Benchmark for KOH·4H2O (P21/c)

Volume: calculated: r2SCAN+rVV10 8.74 Å³/atom | experiment: 9.34 Å³/atom (diffraction)